Within r²SCAN+D4, layered lithium cobaltate is found to have an isotropic shear modulus of 105 GPa, an isotropic Young's modulus of 261 GPa, an isotropic Poisson's ratio of 0.240, an elastic constant C11 of 406 GPa, an elastic constant C12 of 110 GPa and an elastic constant C13 of 70.3 GPa. Experimentally, LiCoO2 (R-3m) has a shear modulus of 80 GPa (pulse-echo ultrasound), a Young's modulus of 198 GPa (pulse-echo ultrasound) and a Poisson's ratio of 0.24 (pulse-echo ultrasound).
Within SCAN, CaB6 (Pm-3m) is found to have an isotropic shear modulus of 93.9 GPa, an isotropic Young's modulus of 235 GPa, an isotropic Poisson's ratio of 0.251, an elastic constant C11 of 462 GPa, an elastic constant C12 of 4.6 GPa and an elastic constant C13 of 4.6 GPa. In experiments on it, the Young's modulus is 452 GPa (CaB6 type).
spinel CdCr2Se4 (Fd-3m) was studied in rVV10, where its isotropic shear modulus equals 23.8 GPa, its isotropic Young's modulus equals 63.8 GPa, its isotropic Poisson's ratio equals 0.342, its elastic constant C11 equals 87.7 GPa, its elastic constant C12 equals 56.9 GPa and its elastic constant C13 equals 56.9 GPa.
hexagonal pentatitanium trisilicide (P6$_{3}$/mcm, hexagonal) was studied in vdW-DF-cx, where its isotropic shear modulus equals 97.4 GPa, its isotropic Young's modulus equals 239 GPa, its isotropic Poisson's ratio equals 0.229, its elastic constant C11 equals 293 GPa, its elastic constant C12 equals 118 GPa and its elastic constant C13 equals 56.8 GPa. In the lab, it shows a shear modulus of 96 GPa (single crystal, Hill average of elastic constants measured by resonance), a Young's modulus of 268 GPa (nanoindentation), a Poisson's ratio of 0.22 (hexagonal D88 (Mn5Si3 type), single crystal, derived from measured single-crystal elastic constants), a C11 of 285 GPa (hexagonal Ti5Si3, 298 K), a C12 of 106 GPa (single crystal, rectangular parallelepiped resonance) and a C13 of 53 GPa.
filled skutterudite Fe$_{4}$LaSb$_{12}$ was studied in r²SCAN+D3, where its isotropic shear modulus equals 67.6 GPa, its isotropic Young's modulus equals 161 GPa, its isotropic Poisson's ratio equals 0.187, its elastic constant C11 equals 205 GPa, its elastic constant C12 equals 25.8 GPa and its elastic constant C13 equals 25.8 GPa. In experiments on Fe4LaSb12 (Im-3), the shear modulus is 57 GPa (skutterudite, 298 K, 99% dense), the Young's modulus is 141 GPa (skutterudite, 298 K, 99% dense) and the Poisson's ratio is 0.23 (skutterudite, 298 K, 99% dense).
magnesite (magnesium carbonate) (R$\bar{3}$c, rhombohedral) was studied in AM05, where its isotropic shear modulus equals 63.8 GPa, its isotropic Young's modulus equals 159 GPa, its isotropic Poisson's ratio equals 0.247, its elastic constant C11 equals 243 GPa, its elastic constant C12 equals 70.5 GPa and its elastic constant C13 equals 53.0 GPa. When MgCO3 (R-3c) is measured, the shear modulus is 68 GPa (magnesite, single crystal, 298 K, isotropic average), the Young's modulus is 169.7 GPa (magnesite), the Poisson's ratio is 0.247 (magnesite), the C11 is 259 GPa (ultrasonic), the C12 is 75.6 GPa (magnesite) and the C13 is 59.6 GPa (Brillouin spectroscopy).
NdScO3 (Pnma) was studied in revPBE, where its isotropic shear modulus equals 77.5 GPa, its isotropic Young's modulus equals 198 GPa, its isotropic Poisson's ratio equals 0.278, its elastic constant C11 equals 260 GPa, its elastic constant C12 equals 101 GPa and its elastic constant C13 equals 108 GPa.
Cr (Im-3m) was studied in DFT-r2SCAN, where its isotropic shear modulus equals 122 GPa, its isotropic Young's modulus equals 266 GPa, its isotropic Poisson's ratio equals 0.0877, its elastic constant C11 equals 305 GPa, its elastic constant C12 equals 9.1 GPa and its elastic constant C13 equals 9.1 GPa. As measured, Cr (Im-3m) has a shear modulus of 116 GPa, a Young's modulus of 279.1 GPa (293 K), a Poisson's ratio of 0.21 (293 K), a C11 of 350 GPa (single crystal, 293 K) and a C12 of 67.8 GPa (single crystal, 293 K).